Calculated properties

| crystal | space group | case | functional | result |
|---|---|---|---|---|
| Ba2Pd5Au12 | R-3m | compare: mixture | RPBE against the same mixture relaxed again | energy above the competing-phase mixture (RPBE) 2 meV atom⁻¹ |
| ordered Sb$_{2}$Te$_{1.5}$Se$_{1.5}$ | Cm | - | rev-vdW-DF2 | calculated density 6.09 g/cm^3; ΔE vs. competing phases 4 meV atom⁻¹ |
| Ca$_{3}$Se$_{2}$Cl$_{2}$ | R$\bar{3}$m | - | PBEsol ΔSCF, scaled to measurement | predicted lowest Ce³⁺ 4f → 5d excitation energy 2.88 eV |
| Ta$_{3}$Sb$_{5}$O$_{15}$ | Pnc2 | - | HSE06 | calculated E$_{gap}$ 3.01 eV |
| Zr$_{2}$Rh$_{5}$Ga | Pbam | - | r2SCAN | shear modulus 96 GPa; Young's modulus E 251 GPa |
| (131)-oriented Nd$_{3}$Ni$_{2}$Sn$_{7}$ surface | Cmmm | nonmagnetic calculation | r2SCAN | work function Φ 3.90 eV |
| CdZn3Se4 | P-43m | - | the study of doping limits (r2SCAN+rVV10, against HSE06's band edges) | n-type doping limit below the conduction band minimum -0.22 eV; lowest Fermi level attainable by p-type doping, referenced to the VBM -0.37 eV |
| (112)-oriented LTT La$_{2}$NiO$_{4}$ surface | - | - | r2SCAN | surface energy 1.11 J/m² |
| Fe2Co3 | I4/mmm | (110) surface | r2SCAN | O adsorption energy (r2SCAN) -0.815 eV |
| SiSeS | P21/c | - | r2SCAN+D4 | formation enthalpy -0.63 eV/atom |
| LiSc4Pt3 | I4/mmm | (114) surface | r2SCAN | surface energy 1.36 J/m² |
| Ti$_{4}$VN$_{4}$ | I4/m | neutral N vacancy | r2SCAN | vacancy-induced change in total magnetic moment -0.17 μB |
| CaCu2O4 | I41/a | - | r2SCAN | formation enthalpy -1.50 eV/atom |
| (001)-oriented Sr$_{2}$AlO$_{3}$Br surface | P2$_{1}$/c | - | r2SCAN | E$_{vac}$ − E$_{VBM}$ 6.65 eV |
| SbS$_{2}$ | C2/m | - | rev-vdW-DF2 | sliding energy barrier 3.02 meV Å⁻² |
| Ti$_{12}$Sn$_{3}$SiO$_{32}$ | C2 | - | r2SCANh | V/N 10.3 Å3/atom |